Computed values

| Compound | Space group | System | Method | Remark | Result | lab value |
|---|---|---|---|---|---|---|
| Lu$_2$S$_7$Si$_2$ | C2/m, no. 12 | - | HSE06 | - | cell volume per atom 23.7 A^3/atom | - |
| anorpiment (arsenic trisulfide) | - | external pressure of 0.5 GPa | PET-OMAD-S+D3(BJ) (machine-learned potential) | - | cell volume per atom 20.8 A^3/atom | As2S3 (P-1) at ambient pressure: volume = 24.42 Å³/atom (diffraction) |
| Ca2VO4 | I4/mmm | - | r2SCAN | - | S-wave velocity of the polycrystalline material 4.742 km s⁻¹; elastic Debye temperature θ$_D$ 689.7 K | - |
| SSe$_3$Sn$_3$Te$_2$ | P3m1, no. 156 | P3m1 ordering, 12% unlike pairs | HSE06+D3(BJ) | doubtful: it includes the strain energy of another functional's geometry | E$_f$ -0.31 eV/atom | - |
| PbS | Amm2 | - | r2SCAN-L | - | cell volume per atom 30.7 A^3/atom | PbS (Fm-3m): volume = 26.15 Å³/atom (diffraction) |
| Ga$_2$MgTe$_4$ | I422, no. 97 | external pressure of 4 GPa | PBEsol | - | cell volume per atom 25.9 A^3/atom | - |
| Sn3TeSeS4 | - | sheet | LDA | doubtful | electron affinity 5.26 eV | - |
| KO$_3$Ru | Pm-3m, no. 221 | - | PET-OMat-S (machine-learned potential) | - | cell volume per atom 12.0 A^3/atom | - |
| AgAs$_3$Ge$_2$ | Imm2, no. 44 | - | LDA | - | density of states within about 0.2 eV of the Fermi energy 0.168 states/eV per atom | - |
| GaAl3P4 | Amm2 | - | HSE06 | - | cell volume per atom 20.4 A^3/atom | - |
| Sc6Sn2C | P-3m1 | on the lattice of Sc6Sn2O | r2SCAN+rVV10 | - | calculated band gap 0.00 eV | - |
| Ni9AuSn2 | P4/mmm | - | PBEsol | - | net magnetization 0.13 Bohr magnetons per atom | - |